Sb2SSeTe [R3m], +1.5% (0001) biaxial strain, out-of-plane dimension fixed; revPBE+D3(BJ); directional harmonic mean hole mass ⟨1/mh*⟩⁻¹: 0.229 mₑ
Sr2AlTaO6 [P4/mmm]; SCAN; directional harmonic mean hole mass ⟨1/mh*⟩⁻¹: 1.262 mₑ
WNiO4 [P2/c], -3.6% uniaxial strain parallel to [001]; DFT (PBEsol); directional harmonic mean hole mass ⟨1/mh*⟩⁻¹: 0.985 mₑ; maximum atom-resolved spin moment: 1.506 Bohr magnetons; energy difference ΔE with respect to the unstrained lattice: 10.67 meV atom⁻¹; uniaxial stress σ (positive in tension): -8.787 GPa [observed: unstrained WNiO4 (P2/c): ordered moment = 2.25 μB (single crystal, for Ni, single-crystal neutron diffraction)]
TiSrO3 [P63/mmc], +1% uniaxial strain parallel to [1-100]; DFT (r2SCAN); directional harmonic mean hole mass ⟨1/mh*⟩⁻¹: 1.591 mₑ; energy difference ΔE with respect to the unstrained lattice: 0.711 meV atom⁻¹; uniaxial stress σ (positive in tension): 1.933 GPa
NbAlO4 [Cmmm], (001) in-plane biaxial strain of +2%; rSCAN; directional harmonic mean hole mass ⟨1/mh*⟩⁻¹: 1.802 mₑ
Al2InAsSb2 [Cm]; DFT (PBEsol); directional harmonic mean hole mass ⟨1/mh*⟩⁻¹: 0.122 mₑ; G_Hill: 28.30 GPa; VRH Young's modulus: 72.36 GPa; νH: 0.279; empirical-model Hv: 4.273 GPa
RbNa3F4 [Cmmm]; DFT (PBE) (remark: doubtful); directional harmonic mean hole mass ⟨1/mh*⟩⁻¹: 3.211 mₑ
LuScO3 [R-3c]; DFT (PBEsol) (remark: doubtful); directional harmonic mean hole mass ⟨1/mh*⟩⁻¹: 0.738 mₑ
HfSrS3 [P4mm]; DFT (PBEsol) (remark: doubtful); directional harmonic mean hole mass ⟨1/mh*⟩⁻¹: 0.765 mₑ
cubic TiBaO3, uniaxial strain ∥ [110]: +1.5%, transverse dimensions constant; DFT (r2SCAN); directional harmonic mean hole mass ⟨1/mh*⟩⁻¹: 1.132 mₑ
Al2Ga4P5Sb [Cm], (010) in-plane biaxial strain of +0.8%; vdW-DF-C09; directional harmonic mean hole mass ⟨1/mh*⟩⁻¹: 0.197 mₑ
CdSrSbF [P4/nmm]; DFT (PBEsol) (remark: doubtful); directional harmonic mean hole mass ⟨1/mh*⟩⁻¹: 0.282 mₑ